Computed values

Calculations on 2H-MoSSe [P63mc] with rev-vdW-DF2 yield a volume of 19 Å³ per atom.
In experiments on Li3VO4 (Pmn21), the volume is 10.65 Å³/atom (diffraction). Calculations on monoclinic Li3VO4 [P2/c] with r2SCAN meta-GGA yield a volume of 8 Å³ per atom.
Calculations on hexagonal SrCuSb [P6_3/mmc] with r2SCAN meta-GGA yield a volume of 26 Å³ per atom.
With r2SCAN meta-GGA, we obtain for hexagonal Mn2Cu3Ge [P6_3/mmc] (remark: not the ground state) a volume of 14 Å³ per atom.
Calculations on orthorhombic MoPd [Pmma] with OFR2 yield a volume of 15 Å³ per atom.
With MEAM (force field), we obtain for cubic VNi7 [Fm-3m] a volume of 12 Å³ per atom.
With r2SCAN meta-GGA, we obtain for orthorhombic Ni3AgCuGa3 [Pmm2] ((100)-plane biaxial strain: +0.75%) a volume of 13 Å³ per atom.
With r2SCAN meta-GGA, we obtain for MgCd3Se4 [C2/m] (+3% uniaxial strain along [100]) a volume of 23 Å³ per atom.
Measurements on C6H5NO3 (P21/m) find a volume of 9.91 Å³/atom (125 K, diffraction). Calculations on monoclinic C6H5NO3 [P2_1/m] with HSE06+D3 yield a volume of 10 Å³ per atom.
Calculations on tetragonal ZnY2Pd3 [P4/mmm] with SG4 yield a volume of 18 Å³ per atom.
Calculations on triclinic Co2NiIr2Al5 [P1] (P1-type ordering) with r2SCAN meta-GGA yield a volume of 12 Å³ per atom.
With SevenNet-l3i5 (machine-learned potential), we obtain for Mg7FeO8 [P4/mmm] a volume of 10 Å³ per atom.
With DFT (PBEsol), we obtain for rhombohedral Ir3Co4 [R3m] (ε_[1-100] = +2%, uniaxial) a volume of 12 Å³ per atom.
Calculations on SnInO4 [I-4m2] (-3.6% biaxial strain in the (110) plane) with PET-OMat-S (machine-learned potential) yield a volume of 15 Å³ per atom.
In the lab, Mo3Pt (Pm-3n) at ambient pressure shows a volume of 15.50 Å³/atom (diffraction). Calculations on A15 Mo3Pt (at 20 GPa) with HSE06 hybrid DFT yield a volume of 14 Å³ per atom.
With SevenNet-0 (machine-learned potential), we obtain for rhombohedral W2RhAl3 [R-3m] a volume of 15 Å³ per atom.
When NiNb2O6 (Pbcn) is measured, the volume is 11.16 Å³/atom (diffraction). With DFT (PBEsol), we obtain for NiNb2O6 [Cmmm] (remark: not the ground state) a volume of 11 Å³ per atom.
Calculations on monoclinic Zn2Sb2O7 [C2/m] with DFT (PBEsol) yield a volume of 14 Å³ per atom.
Calculations on trigonal Ni2Pd4Au3In3 [P3m1] with PET-OMat-S (machine-learned potential) yield a volume of 17 Å³ per atom.
With DFT (PBEsol), we obtain for orthorhombic Mo2Co3Si4 [Imm2] a volume of 13 Å³ per atom.
With DFT (PBEsol), we obtain for tetragonal LaSrO2Br [I4mm] a volume of 22 Å³ per atom.
With EAM (force field), we obtain for orthorhombic Ti5Al [Cmmm] a volume of 17 Å³ per atom.
Calculations on hexagonal CsIF2 [P6_3/mmc] with BEEF-vdW yield a volume of 36 Å³ per atom.
Calculations on tetragonal Sc2CoGa [P4/mmm] with MS-B86bl yield a volume of 18 Å³ per atom.